formula & symmetry & functional & formation enthalpy [eV atom⁻¹] & experiment \\
\hline
Ce$_2$Rh$_4$Pt$_2$B & I4/mmm & r2SCAN & -0.9 & - \\
ThNiPb & F-43m & r2SCAN & -0.6 & - \\
Mn2Fe3Cr(PO4)6 & P1 & HSE06 & -2.1 & - \\
SrAuO2 & C2/m & HSE06 & -1.5 & - \\
VO(OH)$_2$ & C2/c & r²SCAN+U+rVV10 & -1.8 & - \\
LaRe$_2$Si$_2$ & Imma & r2SCAN & -0.6 & - \\
sinoite (Si$_2$ON$_2$) & - & r²SCAN+rVV10 & -1.9 & formation enthalpy -925 kJ/mol (sinoite, 298.15 K) \\
NiPdGe2 & P21/m & r2SCAN & -0.3 & - \\
RuIr & P-6m2 & r2SCAN & 0.0 & - \\
ScNi$_4$Cu & F-43m & r2SCAN & -0.3 & - \\
K$_3$Sb & P6$_3$/mmc & r2SCAN & -0.6 & formation enthalpy -180 kJ/mol (298 K, thermochemical tables) \\
NaLi$_3$(NH$_2$)$_4$ & I-4 & r²SCAN+rVV10 & -0.6 & - \\
Cd$_3$Se$_2$S & P3m1 & r²SCAN+rVV10 & -0.7 & - \\
BaCdPF & P4/nmm & r²SCAN+rVV10 & -2.1 & - \\
Co$_4$AlGe$_3$ & R3 & r2SCAN & -0.2 & - \\
GdNi$_3$Al$_9$ & R32 & r2SCAN & -0.5 & - \\
RbGeH & P2$_1$/m & r2SCAN & -0.2 & - \\
GeV$_3$O$_9$ & Cc & r²SCAN+U & -2.2 & - \\
CsAl$_3$(Se$_2$O$_5$)$_3$(SeO$_3$)$_2$ & P-62c & r²SCAN+rVV10 & -1.5 & - \\
Fe7Ga3 & C2/m & r2SCAN & -0.1 & - \\
InAlTeS2 & Cmc21 & HSE06+D3 & -0.8 & - \\
Ba$_3$Hf$_2$O$_7$ & I4/mmm & SCAN & -3.5 & - \\
CsGd2CuTe4 & C2/m & r2SCAN & -1.4 & - \\
BaCr$_2$As$_2$ & I4/mmm & r2SCAN & -0.7 & - \\